According to optB88-vdW, CdMg5Te6 in C2 (+2% uniaxial strain along [010]) has a directional harmonic mean hole mass ⟨1/m_h*⟩⁻¹ of 0.440 m0.
In the lab, unstrained BaNi2As2 (C2/m) shows a band gap of 0 eV (a metal, no gap). According to WC, BaNi2As2 in C2/m, monoclinic (+1.6% biaxial strain in (001), no Poisson relaxation) has a calculated VBM–CBM gap of 0.00 eV.
According to DFT (PBE), Ca2Mg4PBi3 in Cm, monoclinic has a volumetric mass density of 4.899 g/cm³, a mean nearest-neighbour distance of 2.858 angstrom, a lattice parameter a of 17.08 angstrom, a b-axis length of 4.654 angstrom, a cell length c of 8.057 angstrom and an angle between the a and c axes of the conventional cell of 117.8 °.
At the SevenNet-0 (machine-learned potential) level, AgPt3Au2 in C2, monoclinic (+1.6% biaxial strain parallel to (001)) shows a cell volume per atom of 17.0 Å^3/atom.
According to r²SCAN+rVV10, ZnSnO2 in Imma, orthorhombic has a directional harmonic mean hole mass ⟨1/m_h*⟩⁻¹ of 0.806 m0.
At the DFT (PBEsol) level, ordered Si2Ge0.5Sn0.5C in Cm, monoclinic shows a volumetric mass density of 4.138 g/cm³, a mean nearest-neighbour distance of 1.969 angstrom, a lattice parameter a of 11.71 angstrom, a b-axis length of 7.138 angstrom, a cell length c of 8.589 angstrom and an angle between the a and c axes of the conventional cell of 132.9 °.
At the DFT (PBEsol) level, purple gold (AuAl2) (uniaxial strain ε = +1.5% along [001]) shows an electronic density of states near the Fermi level (within about 0.2 eV) of 0.304 states/eV per atom, an average v_F of 10.79 10⁵ m/s, an E(ε) − E(0) of 0.958 meV atom⁻¹ and a longitudinal stress in uniaxial tension (+) or compression (−) of 1.096 GPa.
According to DFT (PBEsol), InAl3C3 in P-6m2 (+1.5% uniaxial strain along [1-100], other dimensions held) has a calculated VBM–CBM gap of 0.00 eV.
According to r2SCAN meta-GGA, HfW2TaSi4 in Pm, monoclinic has an enthalpy of formation of -0.27 eV/atom.
At the DFT (PBEsol) level, YLu2F9 in P-3m1, trigonal (under uniaxial strain of +3% in the [11-20] direction, other dimensions fixed) shows an E(ε) − E(0) of 4.886 meV atom⁻¹ and a longitudinal stress in uniaxial tension (+) or compression (−) of 4.425 GPa.
According to DFT (PBE), AuInSeTe in R3m, rhombohedral (uniaxial strain ε = +1.6% along [0001]) has a cell volume per atom of 32.7 Å^3/atom.
At the DFT (PBEsol) level, In2GaP3 in P3m1, trigonal shows a compression modulus of 71 GPa.
At the PET-OMat-S (machine-learned potential) level, Li2HfCoP2 in P-4m2 shows an isotropic shear modulus μ (Hill approximation) of 29.49 GPa, a Hill-averaged Young's modulus of 76.14 GPa, a single-crystal elastic constant C11 of 103.1 GPa, a single-crystal elastic constant C12 of 49.74 GPa, a single-crystal elastic constant C13 of 31.99 GPa and a single-crystal elastic constant C33 of 113.2 GPa.
According to SevenNet-l3i5 (machine-learned potential), orthorhombic PbCl2 (uniaxial strain ε = -1.6% along [100]) has an E(ε) − E(0) of 0.491 meV atom⁻¹ and a longitudinal stress in uniaxial tension (+) or compression (−) of -0.348 GPa.
According to rev-vdW-DF2, MnBr2 in C2/m, monoclinic (pressure: 4.5 GPa) has a cell volume per atom of 22.9 Å^3/atom.
Experimentally, unstrained Ti2PbC (P63/mmc) has a = 3.2 Å (powder) and a density of 8.55 g/cm³ (theoretical density from lattice parameters). At the DFT (PBEsol) level, Ti2PbC MAX phase (-0.75% biaxial strain parallel to (0001)) shows a lattice parameter a of 3.162 angstrom, a cell length c of 13.88 angstrom, a volumetric mass density of 8.706 g/cm³, a mean nearest-neighbour distance of 2.344 angstrom, a min. Pb–1NN distance of 3.002 angstrom and a d_max from Pb to its first coordination shell of 3.162 angstrom.
According to PET-OMat-S (machine-learned potential), Cs2AuTiF6 in Fm-3m, cubic (pressure: 3 GPa) has a cell volume per atom of 19.7 Å^3/atom.
According to PBE+U, RbSrFeO3 in Cmce has a cell volume per atom of 17.6 Å^3/atom.
When unstrained MnTe (α, NiAs type, P63/mmc) is measured, the density is 6.062 g/cm³ (298 K, X-ray unit cell volume). According to DFT (PBE), α-MnTe in P63/mmc (-3% biaxial strain in the (0001) plane) has a volumetric mass density of 6.587 g/cm³ and a (0001) out-of-plane strain of 2.598 %.
At the DFT (PBE) level, Ga3Al2N2As3 in Imm2 shows an enthalpy of formation of -0.32 eV/atom.
According to DFT-LDA, NbW4 in Fmmm, orthorhombic (uniaxial strain ε = -1% along [010]) has an electronic density of states near the Fermi level (within about 0.2 eV) of 0.420 states/eV per atom.
Experimentally, PbZrO3 (Pbam) has a volume of 14.25 Å³/atom (300 K, diffraction). According to PET-OMAD-S (machine-learned potential), PbZrO3 in P4mm, tetragonal has a cell volume per atom of 14.4 Å^3/atom.
At the r2SCAN meta-GGA level, Sr2LaNbO6 in P4/mmm shows a volumetric mass density of 5.181 g/cm³, a mean nearest-neighbour distance of 2.257 angstrom, a lattice parameter a of 4.325 angstrom, a cell length c of 8.622 angstrom and a mean bond length between the La site and its 6 nearest neighbours of 2.249 angstrom.
At the DFT-LDA level, TaNbSi2C4 in P3m1 (P3m1 order with 30% unlike pairs) (remark: doubtful: it includes the strain energy of another functional's geometry) shows a relative energy vs. the P3m1 ordering with 40% heteroatomic pairs of -48.02 meV atom⁻¹.
According to HSE06@PBE, YIn2GaO6 in R3, rhombohedral has a calculated VBM–CBM gap of 3.43 eV.
According to PBE+U, Na7Mn5O12 in C2, monoclinic has a lattice parameter a of 5.561 angstrom, a b-axis length of 9.502 angstrom, a cell length c of 10.35 angstrom and an angle between the a and c axes of the conventional cell of 102.8 °.
At the HSE06 hybrid DFT level, YNiBi in F-43m, cubic (lattice parameters set to YPtBi values) shows a largest on-site spin moment of 0.000 Bohr magnetons.
As measured, unstrained Cs2PtI6 (Fm-3m) has a band gap of 1.3 eV (powder, experimental gap). According to r²SCAN+rVV10, vacancy-ordered double perovskite Cs2PtI6 (+1.6% biaxial strain parallel to (111)) has a calculated direct gap E_g,dir of 0.655 eV.
At the DFT (PBEsol) level, ordered Ge0.5Si0.5C in R3m, rhombohedral (+1% biaxial strain parallel to (11-20)) shows an E(ε) − E(0) of 3.391 meV atom⁻¹ and an average in-plane normal stress (+ tensile, − compressive) of 4.929 GPa.
According to r2SCAN meta-GGA, EuGe2 in P6/mmm, hexagonal (+3% biaxial strain parallel to (0001)) has a total magnetic moment per atom of 2.33 μB/atom.
Experiment gives CsGeI3 (R3m) a band gap of 1.6 eV. At the HSE06 hybrid DFT level, cubic CsGeI3 in Pm-3m shows a calculated direct gap E_g,dir of 0.574 eV.
In experiments on unstrained AlAs (zinc blende, F-43m), the highest zone-centre phonon is 363 cm⁻¹ (Raman). According to MS2, WZ AlAs (-3% biaxial strain parallel to (10-10)) (remark: without LO-TO splitting) has an ω_max(Γ) of 391 cm⁻¹.